Calculated properties

- Sc6O5 in C2/m, (010) surface, 4.7 Å film: r2SCAN electronic DOS in a window of about ±0.2 eV centered on the Fermi energy 0.590 states/eV per atom
- Ni2MgP2 (100) surface in I4/mmm, no. 139, d_slab = 11.5 Å: PBEsol surface energy σ 1.23 J/m2
- BiLa2Te in R-3m, no. 166, substitutional Se on the Te site (Se_Te), substituted fraction x = 1/7: HISS electronic DOS in a window of about ±0.4 eV centered on the Fermi energy 0.364 states/eV per atom
- GaKPo2 in I4/mcm, no. 140, substitutional Ge on the Ga site (Ge_Ga), substituted fraction x = 1/8: PBEsol (remark: doubtful) energy of substitution 0.63 eV
- Hf5In in P4/mmm: r2SCAN+SOC electronic DOS in a window of about ±0.4 eV centered on the Fermi energy 0.991 states/eV per atom
- Zn3Se2Te (010) surface in Cc, no. 9, d_slab = 18.4 Å: HSE12 calculated band-gap energy 2.74 eV
- MgNiSi in P4/nmm, Au substituting for Ni, 1 in 8: MS-PBEl (remark: doubtful: it includes the strain energy of another functional's geometry) energy of substitution 0.71 eV
- CoTi5 (10-10) surface in P63/mmc, no. 194, d_slab = 9.4 Å: SevenNet-l3i5 (machine-learned potential) surface energy σ 1.08 J/m2
- Zn4Pd2Y in P42/mnm, no. 136, neutral Pd vacancy (V_Pd), 28-atom simulation cell, with respect to the elemental phases: SOGGA (remark: doubtful: it includes the strain energy of another functional's geometry) formation energy 1.87 eV
- BiRu2Sc (110) surface in Fm-3m, no. 225, d_slab = 4.5 Å: HSE12s+SOC (remark: doubtful: it includes the strain energy of another functional's geometry) surface energy σ 1.64 J/m2
- Zn3NiZr2 (10-10) surface in P63/mmc, no. 194, d_slab = 4.4 Å: HISS work function Φ 3.44 eV
- GaSF, neutral S vacancy (V_S) in a sheet, 48-atom simulation cell, with respect to the elemental phases: HSE06 formation energy 3.56 eV
- PbNb4Ta4 in Imm2, no. 44: OFR2 (remark: doubtful: it includes the strain energy of another functional's geometry) Nb8Pb–Ta8Pb mixing energy (I4/mmm endmembers as reference) -6.440 meV per atom
- Ca2Pt2Sn in Immm, (100) surface, 6.7 Å film: N12 work function Φ 3.10 eV
- Sr2AlNbO6 in I4/m, neutral O vacancy (site 2 of 2), 40-atom cell, from the pure elements: HSE06 (remark: doubtful: it includes the strain energy of another functional's geometry) formation energy 6.59 eV
- AgYSr2Se4 in P2/m, no. 10: HSE06 calculated widest gap in the density of states around EF 1.611 eV, calculated E_LUMO − E_HOMO 1.611 eV
- Cu3RhCo2Zr3Si6 in F222, no. 22: PBEsol formation energy -0.72 eV atom⁻¹
- Co9MoWTa in R3m, no. 160: r2SCAN unit-cell parameter a 5.064 Å, lattice parameter c 18.38 Å
- post-perovskite MgGeO3: TASK calculated widest gap in the density of states around EF 4.708 eV, calculated E_LUMO − E_HOMO 4.708 eV [lab value: MgGeO3 (Pbca): optical gap 5.68 eV (polycrystal, 295 K, diffuse reflectance)]
- La4Ba2Sb3O2 in I4/mmm, no. 139, neutral interstitial O (O_i), supercell of 33 atoms: r2SCAN+D3(BJ) electronic DOS in a window of about ±0.4 eV centered on the Fermi energy 0.334 states/eV per atom
- ScSrSb in I4/mmm, no. 139, neutral Sb vacancy (V_Sb), supercell of 30 atoms: rev-vdW-DF2 electronic DOS in a window of about ±0.4 eV centered on the Fermi energy 1.187 states/eV per atom
- SnPd5 (010) surface in Cmmm, no. 65, d_slab = 11.4 Å: rev-vdW-DF2 calculated band-gap energy 0.00 eV
- Ca4AsS2Cl in I4/mmm, no. 139, substitutional Te on the As site (Te_As), substituted fraction x = 1/4: PBEsol calculated widest gap in the density of states around EF 1.161 eV, calculated E_LUMO − E_HOMO 0.000 eV
- Al2Rh2Ca in P4/nmm, no. 129: r2SCAN unit-cell parameter a 4.280 Å, lattice parameter c 9.828 Å, density ρ 5.532 g cm⁻³, average nearest-neighbor distance ⟨dNN⟩ 2.601 Å, shortest interatomic distance d_min 2.440 Å